- phenakite-type Be₂GeO₄: r2SCAN, of the electrons alone, at long wavelengths optical anisotropy Δn 0.018, refractive index (RI) 1.727 [observed: refractive index = 1.72 (powder, at 589 nm, in the basal plane, grain immersion in white light)]
- NbNS (space group P2₁/m, No. 11): r2SCAN, of the electrons alone, at long wavelengths optical anisotropy Δn 1.333, refractive index (RI) 3.447
- KLiSiF6 (space group P-31c): r2SCAN, of the electrons alone, at long wavelengths optical anisotropy Δn 0.005, refractive index (RI) 1.341
- LiCd₂BrCl₄ (space group R3m, No. 160): r2SCAN, of the electrons alone, at long wavelengths optical anisotropy Δn 0.144, refractive index (RI) 1.776
- LuCuTe₂ (space group P3m1, No. 156): r2SCAN, of the electrons alone, at long wavelengths optical anisotropy Δn 0.098, refractive index (RI) 3.260
- TiO(SO₄) (space group Cc, No. 9): r2SCAN, of the electrons alone optical anisotropy Δn 0.220, refractive index (RI) 1.902
- WO₂(SO₄) (space group Pc, No. 7): r2SCAN, of the electrons alone optical anisotropy Δn 0.359, refractive index (RI) 1.868
- ScNiAs (space group F4̄3m, No. 216): r2SCAN, of the electrons alone, at long wavelengths optical anisotropy Δn 0.000, refractive index (RI) 3.989
- Rb₂KAu₃Sb₂ (space group R3̄m, No. 166): r2SCAN, of the electrons alone, at long wavelengths optical anisotropy Δn 0.277, refractive index (RI) 2.885
- LiBiCl₄ (space group P1̄, No. 2): r2SCAN, of the electrons alone, at long wavelengths optical anisotropy Δn 0.193, refractive index (RI) 2.000
- RbCdScSe₃ (space group Cmcm, No. 63): r2SCAN, of the electrons alone, at long wavelengths optical anisotropy Δn 0.493, refractive index (RI) 2.402
- DySI (space group Pmmn, No. 59): r2SCAN, of the electrons alone, at long wavelengths optical anisotropy Δn 0.234, refractive index (RI) 2.117
- CsTlBi₂S₄ (space group Pm, No. 6): r2SCAN, of the electrons alone, at long wavelengths optical anisotropy Δn 0.457, refractive index (RI) 2.931
- VO₂F (space group Cc, No. 9): r2SCAN, of the electrons alone, at long wavelengths optical anisotropy Δn 0.503, refractive index (RI) 2.090
- RbHgGeF6 (space group C2/m): HSE06, of the electrons alone, at long wavelengths optical anisotropy Δn 0.183, refractive index (RI) 1.500
- TaO₂(ClO₂) (space group P2₁, No. 4): r2SCAN, of the electrons alone, at long wavelengths optical anisotropy Δn 0.243, refractive index (RI) 2.187
- Hg(SCN)₂ (space group C2/m, No. 12): r2SCAN, of the electrons alone, at long wavelengths optical anisotropy Δn 0.647, refractive index (RI) 1.969
- yellow TlI: r2SCAN, of the electrons alone optical anisotropy Δn 0.116, refractive index (RI) 2.527 [observed: refractive index = 2.78 (at 589 nm, 298 K)]
- AuScGeTe₃ (space group R3m, No. 160): r2SCAN, of the electrons alone, at long wavelengths optical anisotropy Δn 0.664, refractive index (RI) 4.857
- Ba2AgSb (space group Fm-3m): HSE06, of the electrons alone, at long wavelengths optical anisotropy Δn 0.000, refractive index (RI) 4.500
- ferruccite (NaBF4) (space group Cmcm): r2SCAN, of the electrons alone optical anisotropy Δn 0.007, refractive index (RI) 1.331 [observed: refractive index = 1.301 (at 589 nm, middle principal value)]
- SbS₂ (space group C2/m, No. 12): r2SCAN, of the electrons alone, at long wavelengths optical anisotropy Δn 0.982, refractive index (RI) 3.039
- CuCNO (space group Cmcm, No. 63): r2SCAN, of the electrons alone, at long wavelengths optical anisotropy Δn 0.846, refractive index (RI) 2.204
- Tl3Ag2BiTe4 (space group C2/m): r2SCAN, of the electrons alone, at long wavelengths optical anisotropy Δn 0.513, refractive index (RI) 4.080